Calculated properties

- YSH (P63/mmc): r2SCAN (remark: without LO-TO splitting) ω_max(Γ) 1193 cm^-1
- K2CaCl4 (C2/m), -1% biaxial strain in the (010) plane: PBEsol (remark: without LO-TO splitting) ω_max(Γ) 259 cm^-1
- SrCa2P2 (strontium calcium phosphide) (P-3m1): r2SCAN (remark: without LO-TO splitting) ω_max(Γ) 266 cm^-1
- Ti2CO (R3m): r2SCAN (remark: without LO-TO splitting) ω_max(Γ) 701 cm^-1
- Zr2VCN (C2): MACE-MPA-0 (machine-learned potential) (remark: without LO-TO splitting) ω_max(Γ) 531 cm^-1
- Lu4Au3Li intermetallic (P4/mmm), at the lattice parameters of Y4Au3Li: r2SCAN (remark: without LO-TO splitting) ω_max(Γ) 287 cm^-1
- CoCu3Al2 intermetallic (Cmmm): r2SCAN (remark: without LO-TO splitting) ω_max(Γ) 339 cm^-1
- BeCu2Cl4 (beryllium copper chloride) (I-42m): GFN1-xTB (tight binding) (remark: without LO-TO splitting) ω_max(Γ) 550 cm^-1
- ZnBa2SeO6 (Fm-3m): MACE-MPA-0+D3(BJ) (machine-learned potential) (remark: without LO-TO splitting) ω_max(Γ) 579 cm^-1
- Te (P3121): PET-OMat-S (machine-learned potential) (remark: without LO-TO splitting) ω_max(Γ) 133 cm^-1 [lab value: highest zone-centre phonon 140 cm⁻¹ (trigonal, 300 K, Raman scattering)]
- Zr3S2Se4 (P-3m1): LDA (remark: without LO-TO splitting) ω_max(Γ) 328 cm^-1
- BaSr3O4 (barium strontium oxide) (Pm-3m): SevenNet-0 (machine-learned potential) (remark: without LO-TO splitting) ω_max(Γ) 274 cm^-1
- Al2In3PAs4 (R3m): PET-MAD-S 1.6 (machine-learned potential) (remark: without LO-TO splitting) ω_max(Γ) 373 cm^-1
- Na2MgZnAs2 (P-4m2): GAM (remark: without LO-TO splitting) ω_max(Γ) 261 cm^-1
- CaSiTeO6 (P-6c2): PBEsol (remark: without LO-TO splitting) ω_max(Γ) 801 cm^-1
- Sn3HfS3Se5 (P3m1), +1% strain applied along the [11-20] axis: r²SCAN+D3(BJ) (remark: without LO-TO splitting) ω_max(Γ) 326 cm^-1
- MoRu3 (P63/mmc): HSE06 (remark: without LO-TO splitting) ω_max(Γ) 256 cm^-1
- Ga5P3Sb2 (R3m), +3% biaxial strain in the (11-20) plane, other dimensions held: PBEsol (remark: without LO-TO splitting) ω_max(Γ) 328 cm^-1
- Ba2AlNbO6 (Fm-3m): SOGGA (remark: without LO-TO splitting) ω_max(Γ) 765 cm^-1
- LiHgBr3 (lithium mercury bromide) (C2/m), (001)-plane biaxial strain: -1%: rVV10 (remark: without LO-TO splitting) ω_max(Γ) 273 cm^-1
- LaY3Pd4O10 (lanthanum yttrium palladium oxide) (Pm), (001)-plane biaxial strain: +2.4%: PBEsol (remark: without LO-TO splitting) ω_max(Γ) 582 cm^-1
- Ta2Pb intermetallic (I4/mmm): MACE-MPA-0 (machine-learned potential) (remark: without LO-TO splitting) ω_max(Γ) 133 cm^-1
- AuAl3P4 (gold aluminum phosphide) (P3m1): SG4 (remark: without LO-TO splitting) ω_max(Γ) 443 cm^-1
- Sc2ZrNbGe2 (P-4m2): HSE06 (remark: without LO-TO splitting) ω_max(Γ) 286 cm^-1
- Ti3PdAg2 (P4/mmm): PBEsol (remark: without LO-TO splitting) ω_max(Γ) 244 cm^-1
- Cd4MgS5 (cadmium magnesium sulfide) (I-4m2): SevenNet-l3i5 (machine-learned potential) (remark: without LO-TO splitting) ω_max(Γ) 331 cm^-1
- Cu2TlAlOSe3 (P1): SevenNet-0 (machine-learned potential) (remark: without LO-TO splitting) ω_max(Γ) 662 cm^-1
- BrCl (Cmcm), (100)-plane biaxial strain: +1%, cell clamped out of plane: HSE06+D3 (remark: without LO-TO splitting) ω_max(Γ) 298 cm^-1
- In2S2Te (I41md): PET-OMAD-S (machine-learned potential) (remark: without LO-TO splitting) ω_max(Γ) 333 cm^-1
- Ge5Sn3 (R3m): r2SCAN (remark: without LO-TO splitting) ω_max(Γ) 260 cm^-1
- Mg2SiGe2 (Cm): r2SCAN (remark: without LO-TO splitting) ω_max(Γ) 348 cm^-1
- BaMg5P4 (barium magnesium phosphide) (P-3m1), +1.5% strain applied along the [1-100] axis: PBEsol (remark: without LO-TO splitting) ω_max(Γ) 343 cm^-1